Calculated properties

## orthorhombic Cs2AgPbBr3Cl3 (Fmm2)
r2SCAN meta-GGA results
mean atomic volume: 33.3 Å³ per atom

## hexagonal Y3IrCu2Al3 (P-62m)
GGA-PBEsol results
mean atomic volume: 18.8 Å³ per atom

## orthorhombic Ta4NbW3Ir2 (Amm2)
HSE06 hybrid DFT results
mean atomic volume: 16.5 Å³ per atom

## SrPtH4 (Immm)
GGA-PBEsol results
mean atomic volume: 11.8 Å³ per atom

## monoclinic NiPd3Ge4 (Cc)
GGA-PBEsol results
mean atomic volume: 15.2 Å³ per atom

## monoclinic Rb2P2MnS6 (P21/c)
MACE-MPA-0 (machine-learned potential) results
mean atomic volume: 27.4 Å³ per atom
experimental value: volume 25.81 Å³/atom (293 K, diffraction)

## monoclinic ZnSnPSb (Cc)
GGA-PBEsol results
mean atomic volume: 26.3 Å³ per atom

## PbZrF6 (Cmme)
r2SCAN meta-GGA results
mean atomic volume: 14.1 Å³ per atom

## triclinic In4Sn3O12 (P1)
r2SCAN meta-GGA results
mean atomic volume: 12.2 Å³ per atom

## orthorhombic TiWO4 (Pnc2)
r2SCAN meta-GGA results
mean atomic volume: 10.8 Å³ per atom

## monoclinic Pb4S2SeTe (C2/m)
r2SCAN meta-GGA results
mean atomic volume: 29.3 Å³ per atom

## YSc2N3 (P4/nmm)
HSE06 hybrid DFT results
mean atomic volume: 12.5 Å³ per atom

## monoclinic SnGeBi2Se5 (Cm)
GGA-PBEsol results
mean atomic volume: 27.7 Å³ per atom

## orthorhombic Co3Al2B2 (Cmmm)
GGA-PBEsol results
mean atomic volume: 9.6 Å³ per atom

## monoclinic Pd2NiF8 (C2/m)
GGA-PBEsol results
remark: not the ground state
mean atomic volume: 12.1 Å³ per atom

## monoclinic Na2SnGeF4Br2 (Pm)
HSE06 hybrid DFT results
mean atomic volume: 20.7 Å³ per atom

## rhombohedral FrRhF6 (R-3)
HSE06 hybrid DFT results
mean atomic volume: 20.3 Å³ per atom

## monoclinic PtPd2Ag6 (C2/m)
r2SCAN meta-GGA results
mean atomic volume: 16.4 Å³ per atom

## orthorhombic W6SeS3 (Amm2)
GFN1-xTB (tight binding) results
mean atomic volume: 16.6 Å³ per atom

## rhombohedral Hg2Zn3SeTe4 (R3m)
PET-MAD-S 1.6 (machine-learned potential) results
mean atomic volume: 30.0 Å³ per atom

## monoclinic LuSc3C3 (Cc)
GGA-PBEsol results
mean atomic volume: 13.5 Å³ per atom

## monoclinic Au4Ag5In (C2/m)
SevenNet-l3i5 (machine-learned potential) results
mean atomic volume: 18.4 Å³ per atom

## monoclinic Lu2SiCl2 (C2/m)
r2SCAN+D3(BJ) results
mean atomic volume: 24.4 Å³ per atom

## MoWVReS8 (Cm)
r2SCAN+D3(BJ) results
mean atomic volume: 17.6 Å³ per atom